cubic perovskite calcium hafnate (No. 221) by HSE06@PBE → computed smallest direct gap 5.760 eV
YNbO<sub>4</sub> (yttrium niobate) (No. 115), pressure: 6 GPa by PBEsol → change in volume -3.085 %
SnGeSi2O8 (Immm) by rigid-ion Morse (force field) → volume 9.5 Å³ per atom
Au2In (P63/mmc) by PBEsol (remark: doubtful: it includes the strain energy of another functional's geometry) → energy of formation -0.07 eV per atom
Ru<sub>3</sub>NiSi<sub>8</sub> (No. 166) by LAK → computed band gap 0.00 eV
KNaFeF<sub>4</sub> (No. 107), pressure: 3 GPa by PET-OMat-S (machine-learned potential) → volume 14.7 Å³ per atom
Zn2SnGeN4 (Pc), -1.5% biaxial strain in the (010) plane by GLLB-SC → hole mass (harmonic mean over directions) 0.383 m_e
Ag2TeO3 (C2/m), -1% uniaxial strain along [100] by PBEsol → volume 18.3 Å³ per atom [observed: unstrained Ag2TeO3 (P21/c): volume = 15.13 Å³/atom (diffraction)]
InGaAlAs<sub>3</sub> (No. 156), same cell size and shape as InGaAlP<sub>3</sub> by r²SCAN → computed smallest direct gap 1.086 eV
indium antimonide-I, +2% axial strain in the [110] direction by PBE+D3 → energy relative to the unstrained cell 2.296 meV/atom, uniaxial stress, positive in tension 1.036 GPa
Sn<sub>3</sub>VS<sub>8</sub> (No. 25) by r²SCAN → net moment 0.10 μB per atom
InGaP2 (P63mc), at 2 GPa by PET-OMat-S (machine-learned potential) → volume 21.5 Å³ per atom
diamond-cubic Ge (Fd-3m) by PBEsol → bulk modulus 68 GPa [observed: bulk modulus = 77 GPa (298 K)]
SnCSi6 (R3m), +1.5% biaxial strain in the (0001) plane by PBE (remark: doubtful) → density of states within about 0.2 eV of the Fermi level 0.084 states/eV per atom
MgW (No. 65) by PBEsol → density of states within about 0.2 eV of the Fermi level 0.531 states/eV per atom
Ge<sub>2</sub>STe (No. 8), pressure: 8 GPa by r²SCAN → lattice constant a 6.912 Å, lattice constant b 3.891 Å, lattice constant c 12.72 Å, density 6.040 g/cm³, mean distance to the nearest neighbour 2.562 Å, shortest distance from S to its first shell of neighbours 2.433 Å